{"formula": "As2 Ga4 N1 P1", "sg": "P-4m2", "xc": "r2SCAN meta-GGA", "lattice constant a [Å]": 3.777, "lattice constant c [Å]": 10.55}
{"formula": "Ti3Mo2Ni", "sg": "P4/mmm", "case": "Ta substituting for Mo, 1 in 8", "xc": "r2SCAN meta-GGA", "lattice constant a [Å]": 3.138, "lattice constant c [Å]": 9.205, "mean distance from the doped site to its 14 nearest neighbours [Å]": 2.912, "change in volume per atom [%]": 1.021}
{"formula": "L12 TaIr3", "sg": "Pm-3m", "xc": "r2SCAN meta-GGA", "lattice constant a [Å]": 3.898, "measured": "a = 3.886 Å (diffraction)"}
{"formula": "Cd3HgTe4", "sg": "I-42m", "xc": "r2SCAN meta-GGA", "lattice constant a [Å]": 6.565, "lattice constant c [Å]": 13.11}